Simulation summary

We ran AM05 on tetracobalt nitride [Pm-3m] (biaxial ε_∥ = +2.25%, (001) plane) and found that its density of states N(E) averaged over approximately E_F ± 0.2 eV is 1.371 states/eV per atom, its electron spin polarization in an energy window around E_F is -78.95 %, its largest atomic spin magnetic moment is 1.912 μ_B, its energy difference ΔE with respect to the unstrained lattice is 14.83 meV per atom and its average in-plane stress (σ_xx + σ_yy)/2 (tensile > 0) is 10.38 GPa. When Co4N (Pm-3m) is measured, the ordered moment is 1.48 μB (film, for Co, 300 K, XMCD).
When 4H-zinc sulfide [P63mc] is calculated with PBEsol+D3, the hole conductivity effective mass (directional harmonic mean) is 0.396 m0. Measurements on ZnS (phase not stated) find a hole mass of 0.59 m_e.
We ran PBEsol on RbCsF4 [I41/amd] and found that its shear sound speed (polycrystalline) is 1.806 km/s and its elastic-constant Debye temperature T_D is 224.0 K.
We ran r2SCAN on AgInSe2 [P3m1] and found that its lowest zone-centre optic mode frequency (negative when imaginary) is 26.59 cm-1.
We ran PBEsol on Al4Cr [I4/m] (without spin polarization) and found that its density of states N(E) averaged over approximately E_F ± 0.4 eV is 0.560 states/eV per atom and its energy referenced to the state obtained from a ferromagnetic (FM) initial guess is 15.16 meV per Cr atom.
We ran MGGAC on MgScPt4Ga2 [Amm2] and found that its density of states N(E) averaged over approximately E_F ± 0.2 eV is 0.323 states/eV per atom.
When Fe8Co4SnGe3 [P-43m] is calculated with PBEsol, the bulk modulus K is 215 GPa.
When Ag3Hg2In3Se8 [P-4] is calculated with PBEsol, the volume is 28 Å³ per atom.
We ran PBEsol on yttrium titanium tantalate [P42nm] and found that its formation energy per atom is -3.2 eV per atom.
We ran RPA@r²SCAN on MoCo2Al3 [P4/mmm] and found that its formation energy per atom is -0.3 eV per atom.
We ran r²SCAN+D3(BJ) on Pt4SnS10 [C2/m] (at 1.5 GPa) and found that its distance from S to its farthest first-shell neighbor is 2.545 Å and its change in cell volume is -4.648 %.
When FeCo4Mn8 [C2/m] (at 8 GPa) is calculated with HISS, the density of states N(E) averaged over approximately E_F ± 0.4 eV is 0.196 states/eV per atom, the electron spin polarization in an energy window around E_F is 24.59 % and the largest atomic spin magnetic moment is 3.821 μ_B.